- VN (vanadium nitride) (space group P6₃/mmc): WC DOS at the Fermi level 0.556 states/eV per atom, average vF 2.413 10⁵ m/s
- Li2NiAlO4 (space group C2/m), +1.5% biaxial strain in the (001) plane: PBE net magnetic moment μ 0.12 Bohr magnetons per atom
- TiNbO₄ (space group I4₁/a): SevenNet-0 (machine-learned potential) elastic constant C11 304.2 GPa, elastic constant C12 152.4 GPa, elastic constant C13 113.2 GPa, elastic constant C33 248.4 GPa, elastic constant C44 25.00 GPa
- AlTa₂C₃ (space group Cmcm): PBEsol formation energy per atom -0.36 eV per atom
- VW₂NbS₈ (space group P3m1): PBE+D3(BJ) formation energy per atom -1.00 eV per atom
- Cr₃Fe₃GaBi (space group Pm), uniaxial strain ε = -4.5% along [100]: PBEsol (remark: doubtful) near-Fermi-level density of states (DOS, window half-width ≈ 0.2 eV) 0.926 states/eV per atom, degree of spin polarisation around EF -15.04 %, maximum site-projected spin moment 2.243 μB, energy relative to the unstrained structure 5.543 meV per atom, uniaxial normal stress (compression negative) -4.554 GPa
- RuCS (space group Pmn2₁), ε_biax = -2.4% in the (100) plane: PET-MAD-S 1.6 (machine-learned potential) volume 11.4 Å^3/atom
- NiPS₃ (nickel phosphorus trisulfide) (space group C2/m), ε_biax = +1.5% in the (001) plane: rVV10 volume 19.3 Å^3/atom
- WMoO6 (space group P4cc), -1.6% biaxial strain in the (001) plane: MACE-MPA-0 (machine-learned potential) min. optical phonon freq. at Γ (imag. as negative) -40.59 1/cm
- filled skutterudite LaFe₄Sb₁₂, biaxially strained by +2.25% in the (111) plane, cell otherwise fixed: PBEsol near-Fermi-level density of states (DOS, window half-width ≈ 0.4 eV) 0.377 states/eV per atom, degree of spin polarisation around EF -38.64 %, maximum site-projected spin moment 0.307 μB, energy relative to the unstrained structure 15.01 meV per atom, direction-averaged in-plane stress σip (positive for tension) 4.662 GPa
- IrNiCu₂ (space group Pmm2): PBEsol near-Fermi-level density of states (DOS, window half-width ≈ 0.2 eV) 1.214 states/eV per atom, average vF 2.403 10⁵ m/s
- Pb5Si3 (space group P3m1), at 2 GPa: CHGNet 0.3.0 (machine-learned potential) volume 27.5 Å^3/atom
- Y₂GeSiO₇ (space group Cm): PBE conduction-band effective mass 0.48 m0
- wurtzite GaN (space group P63mc), at 16 GPa: PW91 volume 11.3 Å^3/atom; vs experiment: GaN (P63mc) at ambient pressure: volume 11.52 Å³/atom (diffraction)
- indium monotelluride-II, under uniaxial strain of -3% in the [001] direction, other dimensions fixed: PBE min. optical phonon freq. at Γ (imag. as negative) 73.04 1/cm
- RuNiSi (space group F-43m): PET-OMat-S (machine-learned potential) (remark: without LO-TO splitting) top zone-centre optical mode 276 1/cm